Calculated properties

formula, symmetry, case, method, remark, result, expt.
MgCd3Zn2Se6, Cm, -1.5% biaxial strain in the (001) plane, r²SCAN, -, lattice parameter a 15.38 Å; b lattice parameter 4.132 Å; lattice parameter c 10.18 Å; ρ_calc 5.146 g/cc; mean nearest-neighbor separation 2.516 Å; shortest Mg nearest-neighbour distance 2.537 Å, -
W2MoAl7Co, Cm, -, r²SCAN, -, lattice parameter a 9.105 Å; b lattice parameter 3.656 Å; lattice parameter c 9.773 Å; ρ_calc 7.439 g/cc; mean nearest-neighbor separation 2.597 Å; conventional-cell β 102.5 deg, -
C9H5N, P-1, at 0.5 GPa, r2SCAN+D3(BJ), -, lattice parameter a 3.685 Å; b lattice parameter 8.656 Å; lattice parameter c 10.13 Å; ρ_calc 1.360 g/cc; mean nearest-neighbor separation 1.147 Å; shortest N nearest-neighbour distance 1.336 Å, -
C10H18Br2N4S2Sn, P-1, +2.4% uniaxial strain along [010], r2SCAN+D3(BJ), "doubtful: the cells may differ in a second way, such as a distortion that only some of them made, so their differences needn't come from the stated change", lattice parameter a 6.890 Å; lattice parameter c 8.633 Å; ρ_calc 2.129 g/cc; shortest Br nearest-neighbour distance 2.351 Å; first-shell Br bond distance (max.) 2.351 Å; average transverse strain -0.535 %, "C10H18Br2N4S2Sn (P-1): a = 8.641, b = 7.236, c = 7.337 Å (293 K, X-ray diffraction, on the paper's own axes)"
C4H4O2, P21, +1% biaxial strain in the (001) plane, HSE06+D3, -, lattice parameter a 3.896 Å; b lattice parameter 7.135 Å; lattice parameter c 7.564 Å; ρ_calc 1.354 g/cc; mean nearest-neighbor separation 1.124 Å; shortest C nearest-neighbour distance 1.091 Å, "C4H4O2 (P21): a = 3.942, b = 7.11, c = 7.878 Å (single crystal, 298 K, single-crystal X-ray diffraction, on the paper's own axes)"
calcite-type nickel carbonate, -, -1% uniaxial strain along [1-100], r²SCAN, not the ground state, lattice parameter a 4.567 Å; lattice parameter c 14.66 Å; ρ_calc 4.439 g/cc; mean nearest-neighbor separation 1.442 Å; shortest Ni nearest-neighbour distance 2.055 Å; first-shell Ni bond distance (max.) 2.068 Å, "unstrained NiCO3 (calcite type, R-3c): a = 4.598, c = 14.723 Å (299 K, X-ray diffraction); unstrained NiCO3 (gaspeite, R-3c): density 4.388 g/cm³"
CoCuO4, I41md, at 4 GPa, GGA-PBEsol, -, lattice parameter a 6.027 Å; lattice parameter c 5.821 Å; ρ_calc 5.859 g/cc; mean nearest-neighbor separation 1.826 Å; shortest Cu nearest-neighbour distance 1.855 Å; first-shell Cu bond distance (max.) 1.936 Å, -
Ca3Cu2Zn2P4, P-3m1, -, GGA-PBEsol, -, lattice parameter a 3.993 Å; lattice parameter c 14.53 Å; ρ_calc 4.157 g/cc; mean nearest-neighbor separation 2.517 Å, "a = 4.034, c = 14.604 Å (diffraction)"
Ruddlesden-Popper strontium orthotitanate, I4/mmm, -, HSE, -, lattice parameter a 3.885 Å; lattice parameter c 12.57 Å; ρ_calc 5.026 g/cc; mean nearest-neighbor separation 2.106 Å; shortest Ti nearest-neighbour distance 1.942 Å; first-shell Ti bond distance (max.) 1.976 Å, "a = 3.88, c = 12.6 Å (K2NiF4 type, X-ray diffraction), density 4.7 g/cm³"
Cu7Si2, P-3m1, at 12 GPa, r²SCAN, -, lattice parameter a 3.954 Å; lattice parameter c 7.282 Å; ρ_calc 8.438 g/cc; mean nearest-neighbor separation 2.389 Å; shortest Cu nearest-neighbour distance 2.363 Å; first-shell Cu bond distance (max.) 2.818 Å, -
Ta3Nb2Fe, Cmmm, no spin, r²SCAN, -, lattice parameter a 4.521 Å; b lattice parameter 13.77 Å; lattice parameter c 3.214 Å; ρ_calc 13.02 g/cc; mean nearest-neighbor separation 2.739 Å, -
Ti5Al, Cmmm, +1.6% biaxial strain in the (001) plane, r²SCAN, -, lattice parameter a 4.133 Å; b lattice parameter 12.46 Å; lattice parameter c 3.975 Å; ρ_calc 4.320 g/cc; mean nearest-neighbor separation 2.865 Å; shortest Ti nearest-neighbour distance 2.863 Å, -
Y2ZnSb4, P-4m2, -, r²SCAN, -, lattice parameter a 4.279 Å; lattice parameter c 10.10 Å; ρ_calc 6.554 g/cc; mean nearest-neighbor separation 2.914 Å, -
Ca2Au4GaGe3, P-4m2, +1% uniaxial strain along [001], r²SCAN, -, lattice parameter a 4.303 Å; lattice parameter c 11.02 Å; ρ_calc 9.408 g/cc; mean nearest-neighbor separation 2.701 Å; shortest Ca nearest-neighbour distance 3.259 Å; first-shell Ca bond distance (max.) 3.567 Å, -
TaMo3S8, Imm2, at 3 GPa, r2SCAN+D3(BJ), -, lattice parameter a 3.198 Å; b lattice parameter 23.19 Å; lattice parameter c 5.543 Å; ρ_calc 5.861 g/cc; mean nearest-neighbor separation 2.401 Å; mean distance between the molybdenum site and the 6 closest atoms 2.399 Å, -
SnPtS2Te2, Imm2, +2% uniaxial strain along [010], r²SCAN, -, lattice parameter a 7.642 Å; b lattice parameter 7.999 Å; lattice parameter c 10.57 Å; ρ_calc 6.506 g/cc; mean nearest-neighbor separation 2.559 Å; shortest Sn nearest-neighbour distance 2.596 Å, -
Zn2VSe4, I-4, +1.2% biaxial strain in the (001) plane, r²SCAN, -, lattice parameter a 5.642 Å; lattice parameter c 10.79 Å; ρ_calc 4.812 g/cc; mean nearest-neighbor separation 2.387 Å; shortest V nearest-neighbour distance 2.357 Å; first-shell V bond distance (max.) 2.357 Å, -
Ru2IrO6, P-3m1, +0.8% biaxial strain in the (0001) plane, r²SCAN, -, lattice parameter a 3.473 Å; lattice parameter c 8.201 Å; ρ_calc 9.505 g/cc; mean nearest-neighbor separation 2.063 Å; shortest Ru nearest-neighbour distance 2.060 Å; first-shell Ru bond distance (max.) 2.120 Å, -
ordered ZrSi1.25Ge0.75, Cm, -, r²SCAN, -, lattice parameter a 7.466 Å; b lattice parameter 7.397 Å; lattice parameter c 7.754 Å; ρ_calc 5.779 g/cc; mean nearest-neighbor separation 2.612 Å; conventional-cell β 103.9 deg, -
YAgSe2, C2/m, -3% biaxial strain in the (100) plane, r²SCAN, -, lattice parameter a 15.68 Å; b lattice parameter 4.064 Å; lattice parameter c 7.000 Å; ρ_calc 5.833 g/cc; mean nearest-neighbor separation 2.686 Å; shortest Ag nearest-neighbour distance 2.615 Å, "unstrained YAgSe2 (orthorhombic, AgErSe2 type, P212121): density 5.79 g/cm³ (X-ray density)"
Cu7Sn, Fm-3m, -, r²SCAN, -, lattice parameter a 7.428 Å; ρ_calc 9.133 g/cc; mean nearest-neighbor separation 2.626 Å, -
CaBiSe2Br, C2/m, +0.75% biaxial strain in the (001) plane, r²SCAN, -, lattice parameter a 14.05 Å; b lattice parameter 4.208 Å; lattice parameter c 10.52 Å; ρ_calc 5.205 g/cc; mean nearest-neighbor separation 2.811 Å; shortest Se nearest-neighbour distance 2.717 Å, -
Sc4As2Se3, C2/m, +1.5% uniaxial strain along [010], HSE, -, lattice parameter a 12.79 Å; b lattice parameter 3.952 Å; lattice parameter c 9.645 Å; ρ_calc 4.476 g/cc; mean nearest-neighbor separation 2.633 Å; shortest As nearest-neighbour distance 2.547 Å, -
BAlN2, Pca2_1, +3% biaxial strain in the (001) plane, r²SCAN, -, lattice parameter a 4.954 Å; b lattice parameter 6.055 Å; lattice parameter c 4.326 Å; ρ_calc 3.368 g/cc; mean nearest-neighbor separation 1.676 Å; shortest B nearest-neighbour distance 1.574 Å, -
YFe3B4O12, R32, at 16 GPa, HSE, -, lattice parameter a 9.395 Å; lattice parameter c 7.214 Å; ρ_calc 4.441 g/cc; mean nearest-neighbor separation 1.485 Å; mean distance between the iron site and the 6 closest atoms 1.957 Å, -
ordered NaGaSe0.5Te1.5, Fmm2, -, GGA-PBEsol, -, lattice parameter a 6.653 Å; b lattice parameter 11.36 Å; lattice parameter c 11.21 Å; ρ_calc 5.073 g/cc; mean nearest-neighbor separation 2.742 Å; shortest Ga nearest-neighbour distance 2.448 Å, -
TiSiC2, P6_3mc, -, GGA-PBEsol, -, lattice parameter a 3.221 Å; lattice parameter c 10.29 Å; ρ_calc 3.591 g/cc; mean nearest-neighbor separation 1.914 Å; shortest Ti nearest-neighbour distance 1.968 Å; first-shell Ti bond distance (max.) 2.103 Å, -
VPt2S2Se4, P3m1, spins ferromagnetic, r2SCAN+D3(BJ), -, lattice parameter a 3.592 Å; lattice parameter c 16.09 Å; ρ_calc 7.581 g/cc; mean nearest-neighbor separation 2.469 Å, -
Ti7In4, R-3m, +1% uniaxial strain along [0001], GGA-PBEsol, -, lattice parameter a 5.630 Å; lattice parameter c 22.47 Å; ρ_calc 6.414 g/cc; mean nearest-neighbor separation 2.788 Å; shortest Ti nearest-neighbour distance 2.697 Å; first-shell Ti bond distance (max.) 3.050 Å, -
CuSiS2Se, C2/m, -, r2SCAN+rVV10, -, lattice parameter a 12.68 Å; b lattice parameter 3.390 Å; lattice parameter c 9.597 Å; ρ_calc 3.791 g/cc; mean nearest-neighbor separation 2.197 Å; conventional-cell β 94.58 deg, -
K2BaIrO4, I-4m2, -1% biaxial strain in the (001) plane, HSE, -, lattice parameter a 6.263 Å; lattice parameter c 7.148 Å; ρ_calc 5.587 g/cc; mean nearest-neighbor separation 2.219 Å; shortest Ba nearest-neighbour distance 2.863 Å; first-shell Ba bond distance (max.) 2.863 Å, -
MgIrLi2, I4/mmm, -, r²SCAN, -, lattice parameter a 3.827 Å; lattice parameter c 7.929 Å; ρ_calc 6.590 g/cc; mean nearest-neighbor separation 2.706 Å, -